crystal, symmetry, case, theory, remark, result, experiment
SrScAgTe3, Cmcm, -, r2SCAN meta-GGA, -, G_VRH 16.28 GPa; Hill-averaged Young's modulus 43.17 GPa; VRH Poisson's ratio 0.326; longitudinal acoustic velocity (polycrystalline average) 3.282 km/s; aggregate shear-wave velocity VS 1.668 km/s, -
HfSn2S6, -, "ultrathin sheet, under an in-plane biaxial strain of +2.4%", SCAN, -, E_vac − E_CBM 5.74 eV, -
In4B2P3As3, P3m1, -, SCAN, -, formation enthalpy 0.05 eV/atom, -
VZnGa, P63/mmc, under 6 GPa, r2SCAN meta-GGA, doubtful, μ_orb of the most magnetic element -0.021 Bohr magnetons, -
Cd2Al2O5, R3m, -, MACE-MPA-0 (machine-learned potential), -, G_VRH 31.44 GPa; Hill-averaged Young's modulus 87.59 GPa; elastic tensor component C11 164.9 GPa; elastic tensor component C12 121.3 GPa; elastic tensor component C13 92.83 GPa; elastic tensor component C33 307.5 GPa, -
Xe, Im-3m, under 4 GPa, optB88-vdW, -, enthalpy difference with respect to fcc 25.17 meV/atom, -
KNbS2, P-6m2, -, WC, -, cell volume per atom 19.6 Å^3/atom, KNbS2 (P63/mmc): volume 19.65 Å³/atom (diffraction)
alpha-PbO2-type SnO2, Pbcn, -, r2SCAN meta-GGA, doubtful: two programs disagree under PBEsol, calculated energy gap 2.03 eV, "SnO2 (Pbcn): band gap 3.74 eV (film, optical transmission)"